Calculated properties

[PET-OMAD-S (machine-learned potential)] ordered InGa₀.₅Al₀.₅O₃ (No. 187), at a pressure of 5 GPa: direction-averaged lattice contribution to the thermal conductivity at 300 K = 24.91 W/(m K), 300 K lattice thermal conductivity (LTC) transverse to the c axis = 27.01 W/(m K), c-axis lattice thermal conductivity at 300 K = 20.70 W/(m K), average lattice thermal conductivity of the isotopically pure crystal at 300 K = 25.00 W/(m K)
[r2SCAN meta-GGA] ordered MgSe₀.₅Te₀.₅ (No. 166), at a pressure of 1 GPa (remark: doubtful): direction-averaged lattice contribution to the thermal conductivity at 300 K = 3.063 W/(m K), 300 K lattice thermal conductivity (LTC) transverse to the c axis = 2.930 W/(m K), c-axis lattice thermal conductivity at 300 K = 3.328 W/(m K), average lattice thermal conductivity of the isotopically pure crystal at 300 K = 3.108 W/(m K)
[PET-OMat-S (machine-learned potential)] Li₄NCl (No. 166): direction-averaged lattice contribution to the thermal conductivity at 300 K = 2.477 W/(m K), 300 K lattice thermal conductivity (LTC) transverse to the c axis = 2.803 W/(m K), c-axis lattice thermal conductivity at 300 K = 1.826 W/(m K), average lattice thermal conductivity of the isotopically pure crystal at 300 K = 2.499 W/(m K)
[r2SCAN meta-GGA] LiZrRuP (F-43m): direction-averaged lattice contribution to the thermal conductivity at 300 K = 7.877 W/(m K), average lattice thermal conductivity of the isotopically pure crystal at 300 K = 8.072 W/(m K)
[PET-OMAD-S (machine-learned potential)] SrZnO₂ (No. 62): direction-averaged lattice contribution to the thermal conductivity at 300 K = 4.024 W/(m K), average lattice thermal conductivity of the isotopically pure crystal at 300 K = 4.059 W/(m K)
[PET-OMAD-S (machine-learned potential)] HfSnO₄ (No. 65): direction-averaged lattice contribution to the thermal conductivity at 300 K = 27.64 W/(m K), average lattice thermal conductivity of the isotopically pure crystal at 300 K = 28.13 W/(m K)
[PET-OMat-S+D3(BJ) (machine-learned potential)] InTe (No. 166) (remark: doubtful): direction-averaged lattice contribution to the thermal conductivity at 300 K = 3.964 W/(m K), 300 K lattice thermal conductivity (LTC) transverse to the c axis = 5.190 W/(m K), c-axis lattice thermal conductivity at 300 K = 1.512 W/(m K), average lattice thermal conductivity of the isotopically pure crystal at 300 K = 4.013 W/(m K) [experiment: InTe (I4/mcm): thermal conductivity 0.5 W/(m K) (300 K, lattice part, approximate), thermal conductivity 1.2 W/(m K) (single crystal, along c, 300 K, less the electrons' part, PPMS thermal transport option)]
[PET-OMat-S+D3(BJ) (machine-learned potential)] Mg₂NF (No. 141), at a pressure of 5 GPa: direction-averaged lattice contribution to the thermal conductivity at 300 K = 13.43 W/(m K), 300 K lattice thermal conductivity (LTC) transverse to the c axis = 15.48 W/(m K), c-axis lattice thermal conductivity at 300 K = 9.319 W/(m K), average lattice thermal conductivity of the isotopically pure crystal at 300 K = 13.71 W/(m K)
[r2SCAN meta-GGA] ZnSe, sheared by +3.38% between the [110] and [001] axes: direction-averaged lattice contribution to the thermal conductivity at 300 K = 18.14 W/(m K), average lattice thermal conductivity of the isotopically pure crystal at 300 K = 19.25 W/(m K) [experiment: unstrained ZnSe (cubic, F-43m): thermal conductivity 18 W/(m K) (single crystal)]
[PET-MAD-S 1.6 (machine-learned potential)] chalcopyrite BeSiN2 (I-42d), +1% biaxial strain in the (110) plane: direction-averaged lattice contribution to the thermal conductivity at 300 K = 133.8 W/(m K), 300 K lattice thermal conductivity (LTC) transverse to the c axis = 127.9 W/(m K), c-axis lattice thermal conductivity at 300 K = 145.5 W/(m K), average lattice thermal conductivity of the isotopically pure crystal at 300 K = 138.9 W/(m K)
[r2SCAN meta-GGA] B1 ZnO, uniaxially strained by +1.5% along [001] (remark: doubtful: two programs disagree under PBEsol): direction-averaged lattice contribution to the thermal conductivity at 300 K = 9.944 W/(m K), 300 K lattice thermal conductivity (LTC) transverse to the c axis = 10.71 W/(m K), c-axis lattice thermal conductivity at 300 K = 8.415 W/(m K), average lattice thermal conductivity of the isotopically pure crystal at 300 K = 10.08 W/(m K) [experiment: unstrained ZnO (P63mc): thermal conductivity 54 W/(m K) (single crystal, along c, 300 K); unstrained ZnO (wurtzite, P63mc): thermal conductivity 0.54 W/(cm K) (300 K), thermal conductivity 60 W/(m K) (in the basal plane)]
[DFT (PBEsol)] hexagonal LiO, (0001) biaxial strain, ε = +0.8% (remark: doubtful): direction-averaged lattice contribution to the thermal conductivity at 300 K = 5.203 W/(m K), c-axis lattice thermal conductivity at 300 K = 4.346 W/(m K), average lattice thermal conductivity of the isotopically pure crystal at 300 K = 5.245 W/(m K)
[r2SCAN meta-GGA] InGa₄AsBi₄ (No. 160) (remark: doubtful; metallic, and in good metals electrons carry most of the heat; the lattice part leaves out scattering by electrons, so may be too high): direction-averaged lattice contribution to the thermal conductivity at 300 K = 3.186 W/(m K), c-axis lattice thermal conductivity at 300 K = 1.851 W/(m K), average lattice thermal conductivity of the isotopically pure crystal at 300 K = 3.199 W/(m K)
[PET-OMat-S+D3(BJ) (machine-learned potential)] BaP (No. 71): direction-averaged lattice contribution to the thermal conductivity at 300 K = 5.209 W/(m K), average lattice thermal conductivity of the isotopically pure crystal at 300 K = 5.226 W/(m K)
[r2SCAN meta-GGA] Hg₂AgInSe₄ (No. 121) (remark: doubtful): direction-averaged lattice contribution to the thermal conductivity at 300 K = 0.545 W/(m K), 300 K lattice thermal conductivity (LTC) transverse to the c axis = 0.577 W/(m K), c-axis lattice thermal conductivity at 300 K = 0.480 W/(m K), average lattice thermal conductivity of the isotopically pure crystal at 300 K = 0.546 W/(m K)
[PET-OMAD-S (machine-learned potential)] CaF2 (Fm-3m), +3.38% shear strain between [001] and [110]: direction-averaged lattice contribution to the thermal conductivity at 300 K = 8.361 W/(m K), average lattice thermal conductivity of the isotopically pure crystal at 300 K = 8.400 W/(m K) [experiment: unstrained CaF2 (fluorite, Fm-3m): thermal conductivity 9.7 W/(m K) (300 K)]